Computed values

compound & space group & method & remark & magnetic moment [μ_B/atom] & expt. \\
\hline
MnSc2Se4 & Fd-3m & r2SCAN & - & 0.00 & saturation moment per atom = 0.6786 μB (single crystal, in a saturating field, 0.5 K, pulsed-field magnetization to 23 T) \\
AlC$_{2}$V$_{3}$ & P6$_{3}$/mmc & r2SCAN & - & 0.00 & - \\
NaS$_{2}$Sm & R$\bar{3}$m & r2SCAN & 4f moments left out & 0.00 & - \\
Mo$_{2}$Nb$_{2}$Ta & Cmcm & r2SCAN & - & 0.00 & - \\
GeMnOs & C2/m & r2SCAN & - & 0.00 & - \\
CuNaSe$_{2}$ & P2$_{1}$/c & r²SCAN+rVV10 & - & 0.00 & - \\
Al$_{2}$Ni$_{5}$Zn & Pbam & r²SCAN+rVV10 & - & 0.00 & - \\
S$_{4}$SiTh$_{5}$ & Immm & r2SCAN & - & 0.00 & - \\
Sc$_{7}$Si$_{2}$Te$_{2}$ & Imm2 & r²SCAN+rVV10 & the magnetic order is undecided & 0.00 & - \\
Pt5Cu2Ge & Cmmm & r2SCAN & - & 0.00 & - \\
zirconium monogermanide & Pm$\bar{3}$m & r2SCAN & - & 0.00 & - \\
CaNi3Zn2 & P6/mmm & r²SCAN+rVV10 & - & 0.00 & - \\
chalcopyrite copper gallium ditelluride & - & HSE06+D3 & - & 0.00 & - \\
In$_{3}$MgPd$_{2}$ & Cmcm & r2SCAN & - & 0.00 & - \\
AgMgInTe3 & Cm & r²SCAN+rVV10 & - & 0.00 & - \\
F$_{5}$Tl$_{2}$V & P4/mmm & r2SCAN & - & 0.00 & - \\